transition-state theory on HSE06-D3(BJ)//r²SCAN+rVV10 (no better than guessing on published processes) gives the initial uptake of dicarbonyl(cyclopentadienyl)(ethyl)ruthenium with no inhibitor on Cu2O(100) representing native copper oxide (bridging OH density 5.6 nm⁻²) versus a-SiO2 (OH density 4.1 nm⁻²) (precursor at 10 Pa) (remark: r2SCAN+rVV10 missed its lab check on sticking probabilities; first steps on ideal surfaces, not a film's selectivity; one patch of a glass that a learned potential made; the slab has a lower form; this approach missed its lab check on selectivity; uptake on SiO2 is rough; uptake on oxidised Cu may be too high) a log10 of the uptake rate on oxidised Cu over that on SiO2 (150 °C) of -5.2 and a log10 of the uptake rate on oxidised Cu over that on SiO2 (250 °C) of -4.5. rev-vdW-DF2 gives *CHCHO → *CHCO + *H over W(110) a C-H distance in the transition state (breaking bond) of 1.37 Å, a magnitude of the transition state's imaginary frequency (rigid slab) of 486 cm-1, a net Bader charge on the adsorbate in the transition state of -1.50 e and a zero-point correction to the forward barrier of -0.12 eV. DFT-HSE06 gives an interstitial N atom (N_i) in monoclinic zirconium dioxide (P2_1/c) (charge -2, spin 1/2, about C1 symmetry, nucleus: O with 4 Zr at 2.11 to 2.27 Å, 2.67 Å from the atom with the most spin) (remark: this charge is never the stable one) a net p spin on the atom (in its PAW sphere) of 0.010 electrons. r²SCAN+rVV10 gives an F atom (bonded to Si of the surface) of reacted BF3 (split into BF2 (on Si) and F (on Si)) on bare NiSi(010), in the setting Pnma, whose b is the shortest axis (coverage 0.89 per nm²) (remark: the thin slab distorts; the surface is metastable, as it has a lower form; other products may be lower) a bond length F-Si (to the surface) of 1.61 Å and a height above the adsorbate-free surface's top heavy atom of 1.6 Å. HSE06 ΔSCF on r²SCAN geometries gives an O atom (neighbours Ga at 1.87 Å (which has 4 O), Zn at 1.91 Å (5 O), Zn at 2.15 Å (3 O), In at 2.37 Å (5 O); 3.12 Å from the defect) at an O vacancy holding one H (charge -1; as H on metal; the missing O was bonded to 2 In, 1 Ga and 1 Zn; nearest metals In at 2.1 Å, Zn at 2.1 Å, Ga at 2.1 Å, In at 2.2 Å and Zn at 3.3 Å) in amorphous 2:1:3 indium-gallium-zinc oxide (remark: not checked against measurements; a learned potential made the glass; metals trap two of the electrons, and in HSE06 such forms are almost never as stable as charge +1; includes a lasting rearrangement of the glass; without the cell's charged background, about 0.2 eV higher per unit of positive charge) a core-level O 1s binding-energy shift (relative to its element's mean in the defect-free film) of 0.28 eV. DFT-r2SCAN predicts that GaAs (F-43m) with S on 3.12% of the As sites (6.9×10²⁰ cm⁻³) (periodic array of neutral dopants, at the undoped r2SCAN lattice) (remark: rough, as the carriers share unlike valleys) has a mean linear lattice strain if the cell were freed of 0.108 % and a linear lattice strain per dopant density of 1.57 Å³. detailed balance with unit sticking on optB88-vdW//rev-vdW-DF2 predicts that AlH2(CH2CHCH2) adsorbed on the Al/Ir termination of IrAl(110) (remark: the same calculation in rev-vdW-DF2 missed its lab check on binding energies; a bond is so stretched that an adsorbate may be little more than its pieces) has a log10 of the desorption rate constant in s⁻¹ (200 °C) of -19.9, a log10 of the desorption rate constant in s⁻¹ (300 °C) of -13.5 and a log10 of the desorption rate constant in s⁻¹ (400 °C) of -9.0. r²SCAN+rVV10 predicts that one HCl molecule in amorphous SiOCN with 11 at.% H (Si40O40N18C10H14 model) (at one cell's bottleneck, in a ring of 9 Si, 2 C, 4 N and 3 O atoms, centred 1.8 Å from the nearest atom of the undisturbed glass, closest contact H to H 1.91 Å) (remark: not checked against measurements; the glass is a bond-switching model; for the intact gas, which may also react with the glass) has a barrier to permeation (highest point of the easiest path through the glass, relative to the free gas) of 1.06 eV, a barrier to diffusion (highest point of the easiest path through the glass, relative to the lowest site) of 1.62 eV and a zero-point correction to the barrier to permeation of 0.07 eV. r²SCAN+rVV10 gives a cluster of 3 molybdenum atoms on an octahedrally coordinated (1T) PtSe2 monolayer (remark: a lower structure may have been missed; this method missed its lab check; reactions weren't searched for, so a lower one may exist) an energy of a form that breaks surface bonds, relative to the lowest intact form of -5.68 eV. DFT-PBEsol gives the band of the O-H stretch of hydrogen-bonded OH bonded to two Hf (the lower in wavenumber of 2 such; one mode per cell) at the reacting site after the step O-H* + HfI4 → O-HfI3* + HI on hydroxylated (-111) face of monoclinic-phase HfO2 with singly coordinated OH at 2.3 nm⁻² and bridging OH at 2.3 nm⁻² (1.3 nm² cell) (remark: not checked against measurements; the product may have lower forms) an infrared intensity (per cell, field normal to the surface) of 38 km/mol. DFT-PBEsol predicts that H randomly substituted for C in cubic TiC (titanium monocarbide) (Fm-3m) (2.9 per 100 lattice sites, or 6% of the C sites) has a typical distance from H to the nearest H of 4.50 Å, a typical distance from H to the nearest C of 2.99 Å, a typical distance from H to the nearest Ti of 2.21 Å, a typical distance from C to the nearest C of 3.02 Å, a typical distance from C to the nearest Ti of 2.12 Å and a typical distance from Ti to the nearest Ti of 2.98 Å. B2GP-PLYP-D3(BJ)//ωB97X-D3(BJ) gives the gas-phase ion-pair formation e⁻ + Co(CO)2(NO)(NCMe) → Co(CO)2(NO)⁻ + MeCN⁺ + e⁻ (NCMe: acetonitrile) (remark: not checked against measurements) a thermochemical threshold energy at 0 K of 11.48 eV. harmonic transition-state theory on optB88-vdW//rev-vdW-DF2 gives the reaction hfac* → CHC(CF3)O* + CF3CO* on Ir(111) (hfac: hexafluoroacetylacetonate) (remark: the same calculation in rev-vdW-DF2 missed its lab check on barriers) a log10 of the forward rate constant in s⁻¹ (200 °C) of 9.4, a log10 of the forward rate constant in s⁻¹ (300 °C) of 10.1, a log10 of the forward rate constant in s⁻¹ (400 °C) of 10.6 and a log10 of the backward rate constant in s⁻¹ (300 °C, per site at unit coverages) of 5.7. ωB97X-D3(BJ) gives the product complex of the gas-phase ligand exchange Cu(acac)2 + SiH2Cl2 → Cu(acac)Cl + SiH2ClOC(CH3)(CHC(CH3)(O)) (doublet; acac: acetylacetonate) an entropy at 298 K and 1 bar relative to the separated reactants of -167.8 J/(mol K), a Cu-Cl distance (additional bond between the two reactants) of 2.38 Å, a Cu-Cl Mayer bond order (additional bond between the two reactants) of 0.48, a total Hirshfeld charge on the first reactant's atoms of 0.39 e and a net spin population on the first reactant's atoms of 0.87. RPBE on r²SCAN+rVV10 geometries predicts that a tetragonal PbTiO3(001) film (space group P4mm) between two short-circuited SrO-terminated SrRuO3(001) electrodes (17 cation planes thick, ending in TiO2, cubic perovskite SrRuO3 strained to fit the film, abrupt single-domain model, with Al in place of all the outermost cations at its top interface, polarized toward the top interface) (remark: the same calculation in HSE06 missed its lab check; carriers spilled into the film in r2SCAN+rVV10, so barriers and fields reflect a pinned band edge, not the interface) has an electron barrier (interface that the polarization points away from) of 1.76 eV, an electron barrier (interface that the polarization points toward) of 0.80 eV, a hole barrier (interface that the polarization points away from) of -0.01 eV and a hole barrier (interface that the polarization points toward) of 0.94 eV. DFT-r2SCAN predicts that an In dangling bond (back-bonded to two As and one O) near the HfO2/In-terminated InAs(001) interface (0.3 Å into the InAs from interface 1, the upper cation-terminated (001) face of InAs against HfO2, total charge +1, reaction: In-H + H on an anion → bare In + H2) (remark: one path at one site in one model; not checked against measurements) has an energy of the initial state relative to the neutral dangling bond alone, H2 in the gas and a hole at the valence edge of InAs of -1.17 eV, an energy of the transition state relative to the neutral dangling bond alone, H2 in the gas and a hole at the valence edge of InAs of -0.48 eV and an energy of the final state relative to the neutral dangling bond alone, H2 in the gas and a hole at the valence edge of InAs of -0.62 eV. ωB97M-V//ωB97X-D3(BJ) gives the gas-phase unimolecular decomposition of the SiF(OSiH3) cation to the SiF cation and neutral SiH3O (remark: not checked against measurements) a dissociation energy at 0 K of 3.33 eV. transition-state theory on HSE06-D3(BJ)//r²SCAN+rVV10 gives the reaction HfCl4 → HfCl3* + Cl* on hydroxylated hexagonal La2O3(0001), with 10.0 OH per nm² (1.20 nm² cell, gas at 10 Pa) (remark: r2SCAN+rVV10 missed its lab check on sticking probabilities; includes a rearrangement of the surface; other bonds change too; the slab has a lower form; the surface has many forms, and lower ones may exist) a Arrhenius activation energy of the reaction from the adsorbed state (250 °C) of 0.67 eV, a log10 of the rate constant of the reaction from the adsorbed state in s⁻¹ (250 °C) of 6.4 and a log10 of the forward rate per site in s⁻¹, ignoring the reverse reaction (250 °C) of 4.1. HSE06 + Boltzmann transport with a constant relaxation time predicts that trigonal SrAl2Si2 (P-3m1) (r2SCAN structure) (remark: the same calculation in r2SCAN missed its lab check on Hall coefficients for a constant mean free path; its Fermi surface is small, so slight doping could change this greatly; the mean Hall coefficient's sign depends on the scattering that is assumed; so anisotropic that a polycrystal's value can lie far from the mean) has an ordinary weak-field Hall coefficient at 295 K (negative if electron-like) (field along a) of 51.3 ×10⁻¹⁰ m³/C, an ordinary weak-field Hall coefficient at 295 K (negative if electron-like) (field along c) of 108 ×10⁻¹⁰ m³/C and an ordinary weak-field Hall coefficient at 295 K (negative if electron-like) (averaged over directions) of 70.3 ×10⁻¹⁰ m³/C. r²SCAN on r²SCAN+rVV10 geometries predicts that a surface Cu atom (bonded to 9 Cu, and to S of the adsorbate; 0.1 Å above the adsorbate-free surface's top heavy atom; one of 3 alike) beside intact adsorbed SH on bare Cu(111) (coverage 1.14 per nm²) has a Bader charge of Cu (ground state) of 0.11 e, a Bader charge of Cu (with the core hole, counting its charge) of 0.61 e and a range of the initial-state Cu 2p3/2 shifts over the like atoms (highest less lowest) of 0.26 eV. r²SCAN-D4/SMD//B3LYP-D4 predicts that the reaction of H3O⁺(aq) with the GaP model cluster GaCl2(H2O)-PH2 that hydrolyzes the Ga–P bond (3 further explicit waters, etchant at 1 mol/L, hydrolysis) (remark: this method missed its lab check; the metal has fewer neighbors than in many solids, so may react far more easily than its film; the metal may hold too few waters; ωB97M-V's barriers on metals are below measured ones) has a Gibbs energy barrier at 25 °C (largest rise from the reactants or any minimum reached first) of 43.3 kJ/mol and a log10 of the Eyring rate per bond in s⁻¹ (25 °C, 1 mol/L of etchant) of 5.2. DFT-r2SCAN gives an O atom (bonded to 2 In and 1 Ga at 1.83 to 2.11 Å) in amorphous In-Ga-O with In:Ga = 2:1 (defect-free, quenched sample 2) (remark: such values missed their lab check; a learned potential made the glass) a quadrupole coupling C_Q of ¹⁷O of 4.45 MHz and a field-gradient asymmetry η of 0.46. DFT-r2SCAN predicts that a substitutional Sn impurity at the Si site paired with a substitutional C impurity at the Si site (SnSi–CSi) in alpha-quartz silicon dioxide (P3_221) (charge 0, C1 symmetry, local vibrational mode: the 5th highest of 5, mostly of atoms other than the defect's C, in a phonon gap) (remark: its lab check passed, but had no case like this; the structure may be metastable in r2SCAN; may lie within the host's longitudinal optical band) has a harmonic wavenumber of 886 cm-1 and a harmonic wavenumber (¹³C in place of ¹²C at the defect's C) of 884 cm-1. Measurements on ZrReSi (P-62m) find c = 3.457 Å. DFT-r2SCAN predicts that hexagonal ZrReSi (P-62m) has a lattice constant a of 6.973 Å and a lattice constant c of 3.423 Å.